r²SCAN+rVV10 predicts that the Pb3SnS4(010) surface [No. 11] (slab thickness = 8.3 Å) has an ionization potential of 4.77 eV. HSE06+D3 predicts that a 2D sheet of CdAt2 [No. 166] (4-layer slab) has an ionization potential of 6.34 eV. vdW-DF2 predicts that the (11-20) surface of GaSiO3 [P-31m] (9.4 Å film) has an ionization potential of 7.63 eV. r2SCAN predicts that the CaMnF6(010) surface [No. 12] (slab thickness = 8.6 Å) has an ionization potential of 7.97 eV. r2SCAN gives the Ca2Ti2SnO8(110) surface [No. 12] (slab thickness = 10.5 Å) an ionization potential of 6.38 eV. HISS gives the Ga5NPAs3(100) surface [No. 44] (slab thickness = 7.6 Å) an ionization potential of 5.47 eV. Experiment gives ZrSe2 (P-3m1) an ionisation energy of 6.12 eV (single crystal, (001) face, photoemission). LAK predicts that the ZrSe2(100) surface [No. 29] (slab thickness = 13.3 Å) has an ionization potential of 4.45 eV. HISS gives the ordered NaCl0.8Br0.2(110) surface [No. 12] (slab thickness = 11.4 Å) an ionization potential of 7.80 eV. LDA predicts that the Pb2SnS3(100) surface [No. 71] (slab thickness = 8.3 Å) has an ionization potential of 4.52 eV. r2SCAN gives the RbK2NbO4(100) surface [No. 121] (slab thickness = 5.9 Å) an ionization potential of 4.66 eV. PBEsol predicts that the Cu2InAlTe4(100) surface [No. 82] (slab thickness = 12.2 Å) has an ionization potential of 4.73 eV. r2SCAN predicts that a sheet of WMoSeTe3 (remark: doubtful) has an ionization potential of 5.19 eV.